| formula | symmetry | system | experiment | theory | remark | result |
|---|---|---|---|---|---|---|
| RhO2F6 | P-1 | pressure: 4 GPa | - | HSE06+D3(BJ) | - | highest spin moment of any atom 1.360 μB |
| LaMnSbO6 | P312 | under biaxial strain of -3% in the (10-10) plane | - | mBJ | - | highest spin moment of any atom 2.559 μB |
| Cs2KMoBrF5 | I4mm | under biaxial strain of +3% in the (001) plane | - | r2SCAN+D3(BJ)-ATM | - | highest spin moment of any atom 1.948 μB; strain energy E_s 6.761 meV/atom; half-trace of the in-plane stress tensor (compression negative) 1.440 GPa |
| Li3CoO4 | Cmmm | - | - | LAK | not the ground state | highest spin moment of any atom 1.369 μB |
| Fe2BiSbO8 | Immm | +1.6% uniaxial strain along [100] | - | r2SCAN meta-GGA | - | highest spin moment of any atom 4.053 μB; strain energy E_s 2.578 meV/atom; σ (uniaxial, tension positive) 4.442 GPa |
| PdRuF6 | R-3 | under biaxial strain of +0.5% in the (0001) plane | - | DFT (PBEsol) | doubtful: a reported test of magnetic order or of stability may not show what is said of it | highest spin moment of any atom 1.052 μB |
| Ra2LaOsO6 | Fm-3m | - | - | r2SCAN+rVV10 | not the ground state | highest spin moment of any atom 1.607 μB |
| wolframite-type nickel molybdate | - | +2.4% [100] uniaxial strain, lateral dimensions fixed | unstrained NiMoO4 (C2/m): ordered moment 1.45 μB (for Ni, 1.5 K, neutron powder diffraction) | DFT (PBEsol) | not the ground state | highest spin moment of any atom 1.496 μB; strain energy E_s 4.139 meV/atom; σ (uniaxial, tension positive) 5.317 GPa |